DFT results

- TiNiGe$_{2}$ (Pmn2$_{1}$, No. 31): PBEsol density of states within about 0.2 eV of the Fermi level 0.418 states/eV per atom
- Ti$_{2}$SiGe, film, in (010) orientation,, about 7 Å thick (on the ordered crystal's own axes), with Pd for the outermost Ge: PBEsol work function 4.08 eV
- GaAl$_{2}$N$_{3}$ (P3m1, No. 156), neutral Va$_{Al}$ defect (site 1 of 4), 48-atom cell: PBE (remark: doubtful: the moment doesn't fit the electron count, so bands are partly filled on this k-mesh) net spin moment of the cell 1.875 μB, largest spin moment on one atom 0.397 μB
- NbTi$_{3}$C$_{4}$ (R$\bar{3}$m, No. 166), neutral Va$_{C}$ defect (next to 3 Nb and 3 Ti), 32-atom cell, from the pure elements: LDA formation energy 0.82 eV
- Al$_{2}$SSe (P$\bar{6}$m2, No. 187): LDA hole mass (harmonic mean over directions) 0.465 m_e, shear modulus (Hill average) 19.67 GPa, Young's modulus (Hill average) 49.44 GPa, elastic constant C11 108.3 GPa, elastic constant C12 28.19 GPa, elastic constant C13 10.42 GPa
- AgBiMo$_{2}$O$_{8}$ (I$\bar{4}$, No. 82): HSEsol calculated band gap 3.42 eV
- dhcp Cu (0001), 10.3 Å film: RPBE (remark: doubtful: it includes the strain energy of another functional's geometry) surface energy 1.07 J/m2; vs experiment: Cu (Fm-3m): mean surface energy = 1.65 J/m² (solid-vapor)
- B1 ZrN (110), 4.8 Å film: PBE (remark: doubtful: it includes the strain energy of another functional's geometry) surface energy 2.67 J/m2
- Cu$_{2}$InGaO$_{4}$ (Pmma, No. 51), neutral Va$_{In}$ defect, 32-atom cell: r2SCAN mean outward shift of the defect site's first shell of neighbours 0.104 Å, largest shift of a host atom 0.150 Å
- Pb3HgSeTe3 (Amm2), (010) surface, 12.1 Å film: PBE ionization energy 4.62 eV
- BiSeI (Pnma, No. 62): r2SCAN+D3(BJ) lattice constant a 8.811 Å, lattice constant b 4.231 Å, lattice constant c 10.69 Å; vs experiment: a = 8.707, b = 4.22, c = 10.584 Å (on the paper's own axes)
- K2PtH4 (I4/mmm), (100) surface, 8.5 Å film: PBEsol electron affinity 2.35 eV
- Mo$_{3}$S$_{4}$SeTe (Cm, No. 8), Br$_{S}$ defect (site 1 of 4), 1 in 20: LDA calculated widest gap near the Fermi level 0.720 eV, calculated gap between filled and empty levels 0.000 eV
- In$_{2}$CS (11$\bar{2}$0) (R3m, No. 160), 7.7 Å film: PET-OMat-S (machine-learned potential) surface energy 0.71 J/m2
- TaWCo6 (P-6m2), Ni substituting for Co (site 2 of 2), 16.7% Ni: PBEsol density of states within about 0.4 eV of the Fermi level 0.876 states/eV per atom, spin polarisation near the Fermi level -12.97 %, net spin moment of the cell 1.338 μB, largest spin moment on one atom 0.344 μB
- Tl$_{3}$SbS$_{3}$ (R3m, No. 160): r2SCAN lattice constant a 9.678 Å, lattice constant c 7.514 Å; vs experiment: a = 9.519, c = 7.364 Å (diffraction)